First-principles data

r2SCAN+rVV10 run on Sr3PdSn3Bi2 intermetallic (P-62m) finished: principal EFG component Vzz at the Sr site = 0.30 ×10²¹ V/m², EFG asymmetry parameter η at the Sr site = 0.78, magnitude of the Sr quadrupole coupling constant = 2.22 MHz, max. NQR freq. (Sr) = 0.351 MHz, principal EFG component Vzz at the Sn site = -15.0 ×10²¹ V/m², EFG asymmetry parameter η at the Sn site = 0.61
hybrid DFT (HSE06) run on TiK2Si3O9 (P63/m) finished: calculated bandgap = 5.18 eV
DFT (r2SCAN) run on Y6RuRh5 intermetallic (Cmmm) finished: lightness (L*) = 72, redness (a*) = 6, b* = 11, CIELAB chroma C* = 12
r2SCAN+SOC run on C10H14O4 (C2) finished: valence-band spin splitting = 0.00 meV, conduction band spin-splitting energy = 0.00 meV
hybrid DFT (HSE06) run on SrNb4O11 (P6322) finished: calculated bandgap = 4.21 eV
DFT (r2SCAN) run on cesium actinium titanium oxide (Cs2Ac2Ti3O10) (I4/mmm) finished: E above hull = 0.0 meV per atom, cohesive energy per atom = 6.28 eV/atom, crystallographic density Dx = 6.69 g/cc, E_form (SOC) = -3.289 eV/atom
DFT (r2SCAN) run on TiNi5Ge (P4/mmm) finished: modulus of rigidity = 80.1 GPa, modulus of elasticity in tension = 210 GPa, Poisson ratio = 0.31, crystallographic density Dx = 8.09 g/cc, inverse volume compressibility = 189 GPa, universal anisotropy factor AU = 0.47
DFT (r2SCAN) run on Zr5FeRh2 intermetallic (Pbam) finished: formation enthalpy = -0.37 eV/atom
DFT (r2SCAN) run on Sc4SiPTe2 (P2/m) finished: Sc-3d N(EF) per eV per Sc atom = 0.56, Si-3p N(EF) per eV per Si atom = 0.073, P-3p N(EF) per eV per P atom = 0.037, Te-5s N(EF) per eV per Te atom = 0.001, Te-5p N(EF) per eV per Te atom = 0.062
DFT (r2SCAN) run on cesium thallium fluoride (Cs2TlF4) (I4/mmm) finished: nearest-neighbour Tl–F distance = 2.34 Å, nearest-neighbour Cs–F distance = 2.90 Å
DFT (r2SCAN) run on hafnium copper silicide (HfCu6Si2) (P4/mmm) finished: bulk modulus B0 = 160 GPa
DFT (r2SCAN) run on Au2HfIn (Fm-3m) finished: atomic volume = 19.1 Å^3/atom; vs lab value: volume 17.28 Å³/atom (diffraction)